Calculations on Ti5C3O2 [R-3m] with r²SCAN+rVV10, from the Fermi surface yield an average plasma frequency ωp of 4.64 eV.
With r²SCAN+rVV10, we obtain for MgSnB2O6 [R-3] a volume per atom of 9.5 Å³ per atom. Measurements on it find a volume of 9.55 Å³/atom (diffraction).
Calculations on CsZn4SnAs2 (cesium zinc tin arsenide) [P4/mmm] (wavelength: 633, thickness: 10) with r2SCAN yield a CIE b* of -8, a metric chroma (C*) of 9, a flat-surface solar absorptance of 59 %, a light transmittance τv for a 10-nm-thick layer of 37 % and a spectral width of the hyperbolic region of 0.81 eV.
Calculations on HfThN2Te [I4mm] with a calculation of effective masses (r²SCAN on HSE06's structure, without spin-orbit coupling) yield a mh* along the lightest direction of 0.38 m_0, a hole effective mass in the heaviest direction of 0.76 m_0, a separation ΔE between the top valence band and the next lower band at the hole band edge of 0.00 eV, a closest approach in energy of the next band to the lowest conduction band in the vicinity of the CBM of 1.27 eV, a minimum VB1–VB2 splitting over states near the VBM of 0.00 eV and a direction-averaged effective mass of electrons or holes, whichever is heavier (r2SCAN) of 1.47 m_0.